formula  space group  case  method  remark  result  experimental value
MnCo2Pt8  C2/m  -1% biaxial strain in the (100) plane  PBEsol  -  longest distance from Mn to its first shell of neighbours 2.752 Å; strain normal to the (100) plane 1.177 %  -
NaCu2AsSe4  P-42m  -  AM05  -  formation energy -0.1 eV/atom  -
trigonal Se1 Te1 Zr1  P3m1, #156  (0001)-plane biaxial strain: -1.2%  r2SCAN+rVV10  -  lattice constant a 3.832 Å; lattice constant c 19.68 Å; density 5.927 g/cm³; mean distance to the nearest neighbour 2.780 Å; shortest distance from Te to its first shell of neighbours 2.884 Å; longest distance from Te to its first shell of neighbours 2.907 Å  -
orthorhombic Au1 Sc1 Sn1  Pnma, #62  -  OFR2  -  formation energy -0.6 eV/atom  -
tetragonal Mo5 Ta3  P4/mmm, #123  -  PBEsol  -  volume 16 Å³/atom  -
reidite (ZrSiO4)  I41/a  +1.5% biaxial strain in the (110) plane  PBEsol  doubtful  mean electron effective mass 3.46 m_e  -
tetragonal Ag1 Cr1 Sc2  P4/mmm, #123  -  PBEsol+SOC  -  net magnetic moment 0.5 μB/atom  -
tetragonal AgInSe$_2$  -  under uniaxial strain of +0.8% in the [001] direction  GW (G0W0 from HSE06)  -  calculated smallest direct gap 0.989 eV; median energy of the optical transitions 5.151 eV  unstrained AgInSe2 (I-42d): band gap 1.24 eV (single crystal, 80 K, optical absorption edge)